[PBEsol] Zn₂TeSe (Cm), biaxially strained by +1.6% in the (001) plane: lowest zone-center optical phonon frequency (negative if imaginary) = 36.14 cm⁻¹
[HSE06+D3(BJ)] YSbSe4 (P-1), at 0.5 GPa: theoretical direct band gap = 1.422 eV
[SevenNet-0 (machine-learned potential)] RbIF6 (R-3): VRH shear modulus G = 5.14 GPa, Hill-averaged Young's modulus = 12.35 GPa, stiffness matrix element C11 = 12.57 GPa, stiffness matrix element C12 = 1.34 GPa, stiffness matrix element C13 = 2.62 GPa, stiffness matrix element C33 = 28.38 GPa
[HSE06] Li2AgSn (Fm-3m): D(E) averaged from about 0.2 eV below to about 0.2 eV above E_F = 0.251 states/eV per atom, mean carrier speed at the Fermi energy = 11.93 10⁵ m/s
[r2SCAN] ZrNbSi₂Sb₂ (P4mm): ΔE_f = -0.5 eV atom⁻¹
[PBEsol] LiAgO (F-43m) (remark: without LO-TO splitting): highest-frequency Γ mode without LO–TO splitting = 262 cm⁻¹
[r2SCAN] CdZnSi₂As₄ (I4̄), biaxially strained by +2% in the (100) plane (remark: without LO-TO splitting): highest-frequency Γ mode without LO–TO splitting = 382 cm⁻¹
[MACE-MPA-0 (machine-learned potential)] BaSrCu₂As₂ (P3̄m1) (remark: without LO-TO splitting): highest-frequency Γ mode without LO–TO splitting = 172 cm⁻¹
[HSE06+D3(BJ)] P₂Te₅ (C2/m): theoretical energy band gap = 0.0 eV
[PBEsol] Mn₂FeSi (F4̄3m) (remark: not the ground state; doubtful): theoretical energy band gap = 0.0 eV
[optB88-vdW] Ag2ZnSiSTe3 (Cm): volume per atom = 28 Å3/atom
[HSE03] NiAs-type SnCu, biaxially strained by +2.4% in the (101̄0) plane: theoretical energy band gap = 0.0 eV
[MACE-MPA-0 (machine-learned potential)] MnCo₅Sb (P4/mmm): VRH shear modulus G = 56.21 GPa, Hill-averaged Young's modulus = 147.4 GPa, stiffness matrix element C11 = 178.2 GPa, stiffness matrix element C12 = 106.6 GPa, stiffness matrix element C13 = 104.2 GPa, stiffness matrix element C33 = 182.3 GPa
[HSE06] LiIn₂AlCl₆ (Fm3̄m): a = 9.831 Å, theoretical density = 3.330 g cm⁻³, nearest-neighbor distance averaged over all atoms = 2.584 Å
[HSE06] GaAl₄As₂N₃ (C2), keeping the GaAl₄P₂N₃ lattice: theoretical energy band gap = 1.7 eV
[r2SCAN] PbHg3ZnS5 (R3m), on the lattice of CdHg3ZnS5: theoretical direct band gap = 0.597 eV
[optPBE-vdW] KZrPO₅ (C2/c): volume per atom = 14 Å3/atom
[PBEsol] Li₂BaSnO₄ (I4̄2m): stiffness matrix element C33 = 98.53 GPa, stiffness matrix element C44 = 25.25 GPa, VRH Poisson's ratio = 0.315, polycrystalline P-wave velocity = 4.800 km s⁻¹, transverse elastic wave velocity in the polycrystal = 2.493 km s⁻¹, Debye temperature derived from elastic moduli = 346.4 K
[DD-r2SCANH] KCdBiCl₆ (P312): theoretical energy band gap = 6.5 eV
[r2SCAN50] NiGeO₃ (R3c) (remark: not the ground state): largest local magnetic moment (spin contribution) = 1.820 μ_B
[r2SCAN+rVV10+SOC] PbSnSeS (Pmm2), biaxially strained by +2% in the (100) plane: strain energy E_s = 5.653 meV/atom, ⟨σ_∥⟩ (tension positive) = 1.598 GPa
[r2SCAN] La2Au3Ag (Pmm2), on the lattice of La2Au3Cu: nearest-neighbor distance averaged over all atoms = 2.849 Å, average distance from the Ag site to its 3 nearest neighbors = 2.645 Å
[AK13] Sn₃P₄ (P4̄3m): directionally averaged hole effective mass (harmonic mean) = 0.405 m_e
[DD-RSH-CAM] tetragonal SrTiO₃, strained +2.4% in shear between [110] and [001]: theoretical direct band gap = 4.386 eV; vs experiment: unstrained SrTiO3 (perovskite, I4/mcm): band gap = 3.26 eV (single crystal, 3 K, optical absorption)
[HSE06] CaLaPtCu (P3m1): lowest zone-center optical phonon frequency (negative if imaginary) = 72.78 cm⁻¹
[AM05] Ag2Sb (Fm-3m): volume per atom = 23 Å3/atom
[PBEsol] PdAuNiSn₂ (P3m1), biaxially strained by +1% in the (101̄0) plane (remark: without LO-TO splitting): highest-frequency Γ mode without LO–TO splitting = 213 cm⁻¹
[PBEsol] Hf₂Ge (I4/mcm), [110] axis strained uniaxially by +1%: D(E) averaged from about 0.2 eV below to about 0.2 eV above E_F = 0.382 states/eV per atom, strain energy E_s = 1.279 meV/atom, stress along the uniaxial loading direction (positive for tension) = 2.135 GPa
[PET-OMat-S (machine-learned potential)] Ti₂MoZr₆N₃ (C2/m): ΔE_f = -0.9 eV atom⁻¹
[PET-OMat-S (machine-learned potential)] InAl₄P₄Sb (R3m), [112̄0] axis strained uniaxially by -1.5%: lowest zone-center optical phonon frequency (negative if imaginary) = 38.57 cm⁻¹
[LDA] CaGaAlSe₂S₂ (P2₁), biaxially strained by +1.6% in the (010) plane: volume per atom = 24 Å3/atom
[HSE06+D3] CaMn₂O₈ (P3̄m1) (remark: doubtful: it relaxed to a cell whose proportions differ from the given one's by over 8%; without LO-TO splitting): highest-frequency Γ mode without LO–TO splitting = 1094 cm⁻¹